DFT results

DFT-LDA run on KRbI2BrCl (space group P1) (remark: doubtful: it includes the strain energy of another functional's geometry) finished: ΔH_f = -1.50 eV per atom
hybrid DFT (HSE06) run on ordered Hf1.5Zr0.5Sn (space group P-4m2), -1.5% isotropic strain within the (001) plane finished: calculated bandgap = 0.00 eV
DFT-LDA run on LaTiPt2Zn (space group I-4m2), +0.75% isotropic strain within the (100) plane finished: calculated bandgap = 0.00 eV
MACE-MPA-0 (machine-learned potential) run on Mg2Cd3S4Se (space group R3m) finished: mean atomic volume = 25.8 Å^3/atom
r2SCAN+D3(BJ)-ATM run on K2NiF4-type distrontium titanate finished: ΔH_f = -3.40 eV per atom; vs observed: formation enthalpy = -2288 kJ/mol (298 K, Kubaschewski's thermochemical tables)
PET-OMat-S (machine-learned potential) run on V2CSb (space group P63/mmc) finished: mean atomic volume = 13.6 Å^3/atom
HSE12s run on In3SbSe2 (space group Immm), at 0.5 GPa finished: lowest Γ-point phonon frequency excluding acoustic modes (imaginary reported as negative) = 20.50 1/cm
evGW0@r2SCAN run on ordered Zn0.5Hg0.5S (space group I-42d) finished: calculated bandgap = 1.69 eV
DFT (r2SCAN) run on ordered In0.25Al0.75Sb (space group P3m1) finished: ΔH_f = -0.24 eV per atom
MACE-MPA-0+D3(BJ) (machine-learned potential) run on In4AsPSb2 (space group I-4), [001] axis strained uniaxially by +1% finished: mean atomic volume = 30.6 Å^3/atom
PET-OMAD-S (machine-learned potential) run on La2Pd2GeAs (space group P-6m2), at 1 GPa (remark: without LO-TO splitting) finished: highest optical phonon frequency at Γ = 207 1/cm
DFT (PBEsol) run on Ir2RhCu (space group P4mm) (remark: without LO-TO splitting) finished: highest optical phonon frequency at Γ = 247 1/cm
hybrid DFT (HSE06) run on NbCuIn2 (space group P4/mmm) finished: θ_D from the mean sound velocity = 342.4 K
SevenNet-0 (machine-learned potential) run on LaAuSe2 (space group C2/m), -2% isotropic strain within the (001) plane finished: mean atomic volume = 30.2 Å^3/atom
r2SCAN+D3(BJ) run on Hg2AtBr3 (space group Cm) finished: ΔH_f = -0.67 eV per atom
DFT (r2SCAN) run on RbNaPH (space group P3m1) finished: electron effective mass = 0.31 m_e